Calculated properties

compound  space group  case  method  remark  atomic volume [A^3/atom]  experimental value
Heusler HfPd2Sn  -  -1.6% biaxial strain in the (001) plane  r²SCAN+D3(BJ)+SOC  -  17.4  -
VRu2Si  Fm-3m  -  DFT-LDA  not the ground state  12.5  -
NaLuSe2  R-3m  -  GGA-PBEsol  -  24.0  -
NaSnSb  R3m  -  mBEEF  -  31.6  -
SrPb3S4  R-3m  -1% uniaxial strain along [1-100]  HSE  -  26.8  -
Ca2In3GaTe8  Pm  +3.6% biaxial strain in the (010) plane  HSE  -  35.8  -
MnAgZnIn  P4mm  -  AM05  -  16.0  -
SnSi4C5  P3m1  -  GFN1-xTB (tight binding)  -  11.7  -
ordered In0.2Al0.8P  R3m  -  HSEsol  -  21.1  -
Al  Cmcm  -  GGA-PBEsol  -  17.3  Al (Fm-3m): volume = 16.60 Å³/atom (diffraction)
CaNiAu  Imma  -  GGA-PBEsol  -  17.5  -
Ca2ScO3  Immm  -  r²SCAN  -  12.6  -